formula & space group & system & theory & atomic volume [Å^3/atom] & experiment \\
\hline
trigonal GaAl$_2$P$_3$ & P3m1 & biaxially strained by -1.5% in the (11$\bar{2}$0) plane & PET-OMAD-S (machine-learned potential) & 19.9 & - \\
P-gold(I) bromide & - & - & MACE-MPA-0+D3(BJ) (machine-learned potential) & 27.5 & volume = 28.02 Å³/atom (diffraction) \\
CuIn & R-3m & - & PET-MAD-S 1.6 (machine-learned potential) & 17.6 & - \\
orthorhombic Si$_4$CGe$_3$ & Amm2 & +0.5% uniaxial deformation along [010] & PBEsol & 18.3 & - \\
tetragonal Co$_2$NiSi$_6$ & I4/mmm & - & MACE-MPA-0 (machine-learned potential) & 13.1 & - \\
Sn3N4 & I-43d & - & PBE & 15.3 & - \\
Er4Co2InGe4 & C2/m & - & PBE & 19.5 & - \\
orthorhombic MnFeP & Pnma & - & PBE & 11.2 & - \\
tetragonal YPdInO$_4$ & I4mm & - & PBE & 12.9 & - \\
SrAl2ZrO6 & R32 & at 3 GPa & PBE & 10.3 & - \\
rhombohedral CdZnTe$_2$ & R3m & +2% uniaxial deformation along [11$\bar{2}$0] & PBE & 33.1 & - \\
orthorhombic MoNb$_7$N$_8$ & Pmmm & - & PET-OMAD-S (machine-learned potential) & 10.4 & - \\
trigonal HfNb$_2$N$_3$ & P$\bar{3}$m1 & external pressure of 7.5 GPa & PBEsol & 10.5 & - \\
monoclinic Cu$_2$SnTe$_3$ & Cc & - & PBE & 29.6 & - \\
tetragonal Ba$_2$ZrTiO$_6$ & P4/mmm & +1% uniaxial deformation along [001] & PBEsol & 13.8 & - \\
ZrPt2Se6 & P-3m1 & +1.2% biaxial strain in the (0001) plane & rev-vdW-DF2 & 22.5 & - \\
fcc rhodium metal & - & - & r2SCAN & 13.7 & volume = 13.75 Å³/atom (diffraction) \\
tetragonal SnAs$_2$S$_2$Te$_2$ & I$\bar{4}$m2 & - & PET-MAD-S 1.6 (machine-learned potential) & 25.3 & - \\
WRe & Cmmm & at 16 GPa & EAM (force field) & 14.3 & - \\
monoclinic In$_2$Al$_2$NAs$_3$ & Pm & -1.2% uniaxial deformation along [100] & LDA & 20.6 & - \\
trigonal Ni$_4$SeTe$_3$ & P$\bar{3}$m1 & P$\bar{3}$m1 atomic arrangement with 25% mixed pairs & MACE-MPA-0 (machine-learned potential) & 18.0 & - \\
orthorhombic ZrTiO$_4$ (zirconium titanate) & Pmma & biaxially strained by -4.5% in the (001) plane & rigid-ion Morse (force field) & 12.5 & - \\
AlBN2 & P3m1 & - & SevenNet-0 (machine-learned potential) & 8.2 & - \\
β′-AgZn & Pm$\bar{3}$m & - & PBEsol & 15.1 & volume = 15.72 Å³/atom (diffraction) \\